Calculated properties

| formula | space group | case | functional | remark | formation energy from the elements [eV atom⁻¹] | measured |
|---|---|---|---|---|---|---|
| trigonal BiAlV | P3<sub>1</sub>12 | - | AM05 | doubtful: it includes the strain energy of another functional's geometry | 0.20 | - |
| In4SbAsP2 | P-42m | - | DFT (LDA) | doubtful: it includes the strain energy of another functional's geometry | -0.13 | - |
| Si2CGe | Pmc21 | - | PBE+D3 | doubtful: it includes the strain energy of another functional's geometry | 0.22 | - |
| orthorhombic NiPtGeSi | Pmc2<sub>1</sub> | - | MACE-MPA-0 (machine-learned potential) | - | -0.45 | - |
| rhombohedral GaTlZnO<sub>4</sub> | R3m | - | SevenNet-0+D3(BJ) (machine-learned potential) | - | -1.39 | - |
| monoclinic Sb<sub>8</sub>Te<sub>3</sub>Se<sub>2</sub>S<sub>7</sub> | Pm | - | PBE+D3(BJ) | - | -0.27 | - |
| orthorhombic Ga<sub>3</sub>AlSb<sub>2</sub>As<sub>2</sub> | Fmm2 | - | PET-OMat-S (machine-learned potential) | - | -0.23 | - |
| wurtzite-derived ZnSiN<sub>2</sub> | - | - | DFT-PBEsol | doubtful: it includes the strain energy of another functional's geometry | -0.92 | - |
| tetragonal In<sub>3</sub>P<sub>2</sub>As | I-4m2 | - | PET-OMat-S (machine-learned potential) | - | -0.23 | - |
| Sn<sub>2</sub>ZrHfSe<sub>8</sub> | - | two-dimensional crystal | PET-MAD-S 1.6+D3(BJ) (machine-learned potential) | - | -0.88 | - |
| tetragonal ScLaAs<sub>2</sub>O<sub>8</sub> | I-4m2 | - | DFT-PBE | - | -2.25 | - |
| triclinic ZrNa<sub>2</sub>Se<sub>3</sub> | P-1 | - | DFT-PBE | doubtful: it includes the strain energy of another functional's geometry | -1.25 | - |
| monoclinic Hf<sub>2</sub>Se<sub>3</sub>S | Cm | - | PET-MAD-S 1.6+D3(BJ) (machine-learned potential) | - | -1.63 | - |
| CuZr2 | C2/m | - | DFT-PBEsol | - | -0.09 | CuZr2 (I4/mmm): formation enthalpy -32.85 kJ/mol, or -0.1135 eV/atom (high-temperature calorimetry) |
| cubic AgGa<sub>3</sub>Mg<sub>8</sub>Li<sub>4</sub> | Pm-3m | - | PBE+D3(BJ) | doubtful: it includes the strain energy of another functional's geometry | -0.23 | - |
| Ba₂SrHfTi₂O₉ | Cmmm, no. 65 | - | LAK | doubtful: it includes the strain energy of another functional's geometry | -3.55 | - |
| tetragonal Au<sub>3</sub>IrAgPt | P4mm | - | DFT (LDA) | - | 0.11 | - |
| monoclinic GaAlAs<sub>2</sub> | Cm | - | DFT (LDA) | - | -0.38 | - |
| η-Zn<sub>2</sub>Mg | - | - | DFT-r2SCAN | - | -0.15 | formation enthalpy -0.113 eV/atom (298 K, tin solution calorimetry) |
| trigonal AlWN<sub>2</sub> | P3m1 | - | SevenNet-0 (machine-learned potential) | - | -0.60 | - |
| monoclinic Zr<sub>2</sub>SiGe | P2<sub>1</sub>/m | - | rev-vdW-DF2 | doubtful: it includes the strain energy of another functional's geometry | -0.90 | - |
| hexagonal SiSn | P6<sub>3</sub>mc | - | PET-OMAD-S (machine-learned potential) | - | 0.14 | - |
| orthorhombic Ga<sub>2</sub>S<sub>2</sub>Se | Imm2 | - | PBEsol+D3(BJ) | doubtful: it includes the strain energy of another functional's geometry | -0.64 | - |
| Hg7S2Te5 | Cm | - | WC | doubtful: it includes the strain energy of another functional's geometry | -0.11 | - |